Calculated properties

In5GaP4Sb2 (space group Pmm2), +0.8% biaxial strain in the (010) plane; M06-HF; calculated band gap Eg 4.9 eV
InAsS3Se (space group P1, no. 1), at the lattice parameters of InPS3Se; DFT-LDA; calculated smallest valence-to-conduction band gap at the same k-point 1.762 eV
ZnCd2MgO4 (space group Pmm2, no. 25); r2SCAN+D3(BJ); directional harmonic mean hole mass ⟨1/mh*⟩⁻¹ 0.954 m₀
SrBa3Ge2O8 (space group Amm2, no. 38); DFT (PBEsol); calculated smallest valence-to-conduction band gap at the same k-point 2.678 eV
O3-ScNaO2; PET-OMat-S (machine-learned potential); atomic volume 12 Å³/atom; vs lab value: volume = 11.77 Å³/atom (diffraction)
Pd5Ir (space group C2/m, no. 12); DFT (PBEsol); average distance from the Pd site to its 12 nearest neighbors 2.736 Å
Tl2Cu2ZrSe4 (space group C2/m), +0.5% biaxial strain in the (001) plane; HSE06 hybrid DFT; atomic volume 24 Å³/atom
SnSrO3 (space group Imma, no. 74), under biaxial strain of +2% in the (100) plane; WC; conduction-band effective mass 0.33 m₀